DFT-PBEsol run on Cs6OCl4 (R-3c) finished: unit-cell parameter a = 13.13 Å, lattice constant c = 16.52 Å; vs observed: a = 13.247, c = 16.58 Å (diffraction)
DFT-PBEsol run on Ge1 Si1 W1 (Amm2, #38), Bi_Ge center (next to 5 Ge and 5 W), 1 in 8 finished: unit-cell parameter a = 3.279 Å, unit-cell edge length b = 6.587 Å, lattice constant c = 16.25 Å, average distance from the impurity site to the 10 nearest atoms = 2.809 Å, relative change in volume per atom = 3.447 %
DFT-PBEsol run on C3 Ge2 Si3 Sn2 (P3m1, #156) finished: unit-cell parameter a = 3.588 Å, lattice constant c = 14.89 Å
DFT-PBEsol run on ordered In1.5Ga0.5NAs (P-4m2, #115), Sn_As center (site 2 of 3), 25% Sn finished: unit-cell parameter a = 3.765 Å, lattice constant c = 23.13 Å, average distance from the impurity site to the 4 nearest atoms = 2.699 Å, relative change in volume per atom = 3.095 %
DFT-r2SCAN run on wurtzite CdSe (P63mc, #186) finished: unit-cell parameter a = 4.340 Å, lattice constant c = 7.078 Å, ρ_calc = 5.505 g cm⁻³, average distance from each atom to its closest neighbor = 2.655 Å, shortest interatomic distance d_min = 2.655 Å; vs observed: a = 4.299, c = 7.01 Å (hexagonal), density 5.6738 g/cm³ (wurtzite, 298 K, X-ray density)
DFT-PBE run on Ni1 Pt1 Si2 Ti2 (Pmc21, #26) finished: unit-cell parameter a = 3.730 Å, unit-cell edge length b = 7.229 Å, lattice constant c = 6.277 Å
DFT-PBE run on orthorhombic CaZrO3 (Pnma, #62) finished: unit-cell parameter a = 5.808 Å, unit-cell edge length b = 8.073 Å, lattice constant c = 5.621 Å, ρ_calc = 4.519 g cm⁻³, average distance from each atom to its closest neighbor = 2.157 Å, mean nearest-neighbour (NN) distance of oxygen for a coordination number of 3 = 2.198 Å; vs observed: a = 5.759, b = 8.007, c = 5.583 Å (diffraction, on the paper's own axes), density 4.621 g/cm³ (perovskite type, X-ray cell volume)
DFT-PBE run on ordered In0.5Al0.5As0.25Sb0.75 (Pm, #6) finished: unit-cell parameter a = 8.982 Å, unit-cell edge length b = 4.458 Å, lattice constant c = 12.54 Å
DFT-PBEsol run on Ge1 Ir1 Mn2 (F-43m, #216), Sn_Ge center, 1 in 8 (remark: doubtful) finished: unit-cell parameter a = 5.887 Å, average distance from the impurity site to the 8 nearest atoms = 2.645 Å, relative change in volume per atom = 1.689 %
PBE+D3(BJ) run on AlPS4 (P-42c), Zn substituting for Al, 1 in 4 finished: unit-cell parameter a = 5.696 Å, lattice constant c = 8.633 Å, average distance from the impurity site to the 4 nearest atoms = 2.349 Å, relative change in volume per atom = 0.133 %
DFT-PBE run on C2 Si1 Ta1 (P63mc, #186) finished: unit-cell parameter a = 3.227 Å, lattice constant c = 11.06 Å
DFT-r2SCAN run on ordered Hg0.4Zn0.6S (Cm, #8), As_S center (site 2 of 5), 1 in 15 finished: unit-cell parameter a = 6.807 Å, unit-cell edge length b = 3.931 Å, lattice constant c = 16.68 Å, average distance from the impurity site to the 4 nearest atoms = 2.411 Å, relative change in volume per atom = 0.610 %
DFT-PBEsol run on FeSe (P63/mmc) finished: unit-cell parameter a = 3.733 Å, lattice constant c = 4.908 Å, ρ_calc = 7.560 g cm⁻³, average distance from each atom to its closest neighbor = 2.467 Å, shortest interatomic distance d_min = 2.454 Å; vs observed: a = 3.637, c = 5.958 Å (NiAs type), density 6.7 g/cm³ (hexagonal, 298 K)
DFT-PBEsol run on MgZnSSe (P3m1) finished: unit-cell parameter a = 3.972 Å, lattice constant c = 6.576 Å
DFT-PBEsol run on S1 Te2 (C2, #5), As_Te center, 1 in 16 finished: unit-cell parameter a = 7.012 Å, unit-cell edge length b = 4.198 Å, lattice constant c = 5.428 Å, mean shortest interatomic distance from the doping site = 2.320 Å, relative change in volume per atom = -2.563 %
DFT-PBE run on Te3 V2 (R-3, #148) finished: unit-cell parameter a = 6.847 Å, lattice constant c = 18.47 Å, ρ_calc = 6.441 g cm⁻³, average distance from each atom to its closest neighbor = 2.752 Å, mean nearest-neighbour (NN) distance of vanadium for a coordination number of 6 = 2.761 Å
r2SCAN+rVV10 run on Pd1 Se2 (Pbca, #61), As_Se center, 1 in 16 finished: unit-cell parameter a = 6.195 Å, unit-cell edge length b = 6.195 Å, lattice constant c = 6.195 Å, average distance from the impurity site to the 4 nearest atoms = 2.506 Å, relative change in volume per atom = -0.466 %
DFT-PBE run on Hf1 N3 Ti1 Zr1 (P3m1, #156), W_Hf center, 1 in 4 finished: unit-cell parameter a = 3.153 Å, lattice constant c = 7.692 Å, average distance from the impurity site to the 6 nearest atoms = 2.241 Å, relative change in volume per atom = -1.210 %
DFT-r2SCAN run on stannite-type Cu2HgGeS4, Zn_Hg center, 1 in 4 finished: unit-cell parameter a = 5.448 Å, lattice constant c = 10.54 Å, average distance from the impurity site to the 4 nearest atoms = 2.394 Å, relative change in volume per atom = -1.758 %
DFT (LDA) run on InGa2N3 (P3m1), Fe substituting for Ga (site 2 of 2), 1 in 8 finished: unit-cell parameter a = 3.264 Å, lattice constant c = 8.060 Å, average distance from the impurity site to the 4 nearest atoms = 1.957 Å, relative change in volume per atom = 0.032 %
DFT-PBE run on ordered In0.8Al0.2P0.4As0.6 (R3m, #160), Cd_In center (site 2 of 4), 8.33% Cd finished: unit-cell parameter a = 4.220 Å, lattice constant c = 52.40 Å, average distance from the impurity site to the 4 nearest atoms = 2.599 Å, relative change in volume per atom = -0.446 %
DFT-PBE run on Ga7 Te10 (R32, #155), Cl_Te center (site 2 of 5), 1 in 20 finished: unit-cell parameter a = 14.72 Å, lattice constant c = 18.21 Å, average distance from the impurity site to the 2 nearest atoms = 2.421 Å, relative change in volume per atom = 0.046 %
DFT-PBE run on Rb2O (R-3m) finished: unit-cell parameter a = 4.272 Å, lattice constant c = 19.77 Å, ρ_calc = 2.981 g cm⁻³, average distance from each atom to its closest neighbor = 2.789 Å, shortest interatomic distance d_min = 2.789 Å; vs observed: Rb2O (cubic, Fm-3m): density 4 g/cm³ (298 K)
DFT-PBE run on Cl3 K2 Na1 (I4/mmm, #139) finished: unit-cell parameter a = 4.397 Å, lattice constant c = 18.38 Å, ρ_calc = 1.940 g cm⁻³, average distance from each atom to its closest neighbor = 2.976 Å, shortest interatomic distance d_min = 2.909 Å
DFT-r2SCAN run on AgCuIn4 (I422) finished: unit-cell parameter a = 6.834 Å, lattice constant c = 5.381 Å, ρ_calc = 8.335 g cm⁻³, average distance from each atom to its closest neighbor = 2.833 Å, shortest interatomic distance d_min = 2.690 Å
DFT-r2SCAN run on rock-salt ThN (Fm-3m, #225) finished: unit-cell parameter a = 5.169 Å, ρ_calc = 11.83 g cm⁻³, average distance from each atom to its closest neighbor = 2.585 Å, mean nearest-neighbour (NN) distance of thorium for a coordination number of 6 = 2.585 Å; vs observed: a = 5.155 Å (B1 (NaCl)), density 11.91 g/cm³ (B1)
DFT-r2SCAN run on HfZr2TiO8 (Fmm2), S substituting for O (4-fold site), 1 in 16 finished: unit-cell parameter a = 7.221 Å, unit-cell edge length b = 7.375 Å, lattice constant c = 10.89 Å, mean shortest interatomic distance from the doping site = 2.405 Å, relative change in volume per atom = 8.362 %
DFT-PBEsol run on L1₁-ordered PtCu, Ag_Cu center, 12.5% Ag finished: unit-cell parameter a = 2.702 Å, lattice constant c = 13.04 Å, average distance from the impurity site to the 12 nearest atoms = 2.715 Å, relative change in volume per atom = 2.078 %
DFT-PBEsol run on Ge1 Sb2 Se1 Te3, As_Te center (next to 3 Sb) in a sheet, 1 in 12 finished: unit-cell parameter a = 4.100 Å, thickness between the outermost atoms = 10.78 Å, average distance from the impurity site to the 3 nearest atoms = 2.723 Å, relative change in area per atom = -2.004 %
DFT-PBEsol run on cubic perovskite KMnF3 (Pm-3m, #221), Fe_Mn center, 1 in 8 finished: unit-cell parameter a = 4.172 Å, average distance from the impurity site to the 6 nearest atoms = 2.065 Å, relative change in volume per atom = -0.749 %
DFT-PBE run on Fe1 Pd3 (Pmmn, #59) finished: unit-cell parameter a = 4.451 Å, unit-cell edge length b = 5.537 Å, lattice constant c = 4.787 Å, ρ_calc = 10.56 g cm⁻³, average distance from each atom to its closest neighbor = 2.730 Å, shortest interatomic distance d_min = 2.730 Å
DFT-PBEsol run on Na6MnTe4 (P63mc), Sb substituting for Te (7-fold site), 12.5% Sb finished: unit-cell parameter a = 10.06 Å, lattice constant c = 7.361 Å, mean shortest interatomic distance from the doping site = 2.597 Å, relative change in volume per atom = -1.245 %